First-principles data

Formula, Symmetry, Method, Remark, Result, experimental value
Hf3Pd2NiGaAl2, Amm2, DFT-r2SCAN, -, lattice constant a 3.451 Å; lattice constant b 12.20 Å; lattice constant c 7.097 Å; density 10.34 g/cm³; mean distance to the nearest neighbour 2.616 Å; shortest distance between two atoms 2.451 Å, -
AlNi₂Mg, Fm3̄m, DFT-r2SCAN, -, lattice constant a 5.856 Å; density 5.580 g/cm³; mean distance to the nearest neighbour 2.536 Å; shortest distance between two atoms 2.536 Å, -
Fe₂RuBa₃O₉, P3̄m1, DFT-r2SCAN, -, lattice constant a 5.641 Å; lattice constant c 6.922 Å, -
ZnV2O4, I41/amd, DFT-r2SCAN, not the ground state; doubtful: the cell's symmetry or starting geometry may have kept it from a lower structure, lattice constant a 5.923 Å; lattice constant c 8.375 Å, "a = 5.953, c = 8.374 Å (1.8 K, neutron powder diffraction)"